- GaCuF₄ (space group R3̄m), on the lattice of CuInF4: PBEsol computed bandgap energy 0.00 eV
- ordered Mg₀.₂₅Zn₀.₇₅O (space group P3m1), -0.5% biaxial strain in the (0001) plane: PBE computed bandgap energy 1.14 eV; vs expt.: Mg0.25Zn0.75O (alloy, wurtzite, P63mc): band gap 3.8 eV (film, 300 K, optical absorption)
- wurtzite BeTe (space group P63mc), -0.75% biaxial strain in the (0001) plane: PBE computed bandgap energy 2.25 eV; vs expt.: unstrained BeTe (F-43m): band gap 2.8 eV
- GeSe (germanium selenide), two-dimensional crystal: HSE06 computed bandgap energy 1.25 eV
- SnHfSr₂O₆ (space group Fm3̄m): GW (G0W0@PBE) computed bandgap energy 5.67 eV
- GaAl₂P₃ (space group Imm2): RPBE+D3 computed bandgap energy 1.69 eV
- TiHfN (space group Pmn2₁), +1.2% biaxial strain in the (010) plane: PBE computed bandgap energy 0.00 eV
- zinc-blende gallium nitride (space group F4̄3m): B3LYP computed bandgap energy 3.45 eV; vs expt.: band gap 3.3 eV (zincblende, extrapolated to 0 K)
- cubic perovskite PbSnO3 (space group Pm-3m): GW (G0W0@PBE) computed bandgap energy 2.19 eV; vs expt.: PbSnO3 (Fd-3m): band gap 2.8 eV (powder, UV-vis diffuse reflectance)
- AlPN₂ (space group Pmma): PBEsol computed bandgap energy 0.00 eV
- ordered W₀.₈₇₅Mo₀.₁₂₅ (space group Pm3̄): TPSS computed bandgap energy 0.00 eV
- ordered ZnGe₀.₅Si₀.₅N₂ (space group P2₁), -3% uniaxial strain along [100]: HSE06@PBE computed bandgap energy 3.92 eV